[r2SCAN meta-GGA] In3Ga8 (Immm): formation enthalpy = 0.07 eV/atom
[r2SCAN meta-GGA] AgAu2Cu (#123): formation enthalpy = -0.02 eV/atom
[r²SCAN+rVV10] ClH3O4S (#62): formation enthalpy = -1.12 eV/atom
[r2SCAN meta-GGA] Cu3Mn3Se8 (#166): formation enthalpy = -0.51 eV/atom
[r²SCAN+rVV10] PSb3Te4Y8 (#166): formation enthalpy = -1.58 eV/atom
[r2SCAN meta-GGA] CaGa2S4 (#14): formation enthalpy = -1.31 eV/atom
[r2SCAN meta-GGA] Au3Ca4Pd2 (#164): formation enthalpy = -0.69 eV/atom
[r²SCAN+U+rVV10] AgCl6CoRb (#5): formation enthalpy = -0.98 eV/atom
[r2SCAN meta-GGA] BPtRh2Sc (#123): formation enthalpy = -0.85 eV/atom
[r2SCAN meta-GGA] Ba8Ga2Sn (#12): formation enthalpy = -0.36 eV/atom
[r²SCAN+rVV10] Li2PbSb2Sr (#164): formation enthalpy = -0.75 eV/atom
[r2SCAN meta-GGA] TaFe2Pd8 (C2/m): formation enthalpy = -0.26 eV/atom
[r²SCAN+rVV10] S4ScTl2Y (#10): formation enthalpy = -1.66 eV/atom
[r²SCAN+rVV10] PuRb2SnTe4 (#10): formation enthalpy = -1.03 eV/atom
[r²SCAN+U] CCoO3 (#62): formation enthalpy = -1.49 eV/atom; vs measured: CCoO3 (R-3c): formation enthalpy = -722.7 kJ/mol (powder, 298 K, tabulated standard enthalpy of formation)
[r2SCAN meta-GGA] N6Sr5Ti2 (#15): formation enthalpy = -1.27 eV/atom
[r2SCAN meta-GGA] Mo2Si (#140): formation enthalpy = -0.32 eV/atom
[r²SCAN+rVV10] ordered Cs0.5Rb0.5SrBi (#99): formation enthalpy = -0.88 eV/atom
[r2SCAN meta-GGA] Ag4Ba3Mg2 (#12): formation enthalpy = -0.21 eV/atom
[r2SCAN meta-GGA] Na2O5S2 (#14): formation enthalpy = -1.64 eV/atom; vs measured: formation enthalpy = -1478 kJ/mol, or -1.702 eV/atom
[r²SCAN+rVV10] GdRbSSe (#160): formation enthalpy = -2.07 eV/atom
[r2SCAN meta-GGA] BaHfO6Ru (#149): formation enthalpy = -2.37 eV/atom
[r2SCAN meta-GGA] AuNiZn4 (#12): formation enthalpy = -0.16 eV/atom
[r2SCAN meta-GGA] H6IrNaYb (#216): formation enthalpy = -0.63 eV/atom
[r2SCAN meta-GGA] Sc3Ni3Al (Cmcm): formation enthalpy = -0.53 eV/atom
[r2SCAN meta-GGA] LaPd2Sb2 (I4/mmm): formation enthalpy = -0.92 eV/atom
[r²SCAN+U+rVV10] Br6Co2CsTl (#15): formation enthalpy = -0.97 eV/atom
[r²SCAN+rVV10] C14H16N2O6 (P21/c): formation enthalpy = -0.38 eV/atom
[r2SCAN meta-GGA] BaIrZnIn2 (P4/mmm): formation enthalpy = -0.43 eV/atom
[r2SCAN meta-GGA] LaPtSiN (P4/nmm): formation enthalpy = -1.37 eV/atom
[r2SCAN meta-GGA] Na2CdHfO4 (P2/m): formation enthalpy = -2.40 eV/atom
[r2SCAN meta-GGA] CuRh4Sb3Sr2 (#115): formation enthalpy = -0.67 eV/atom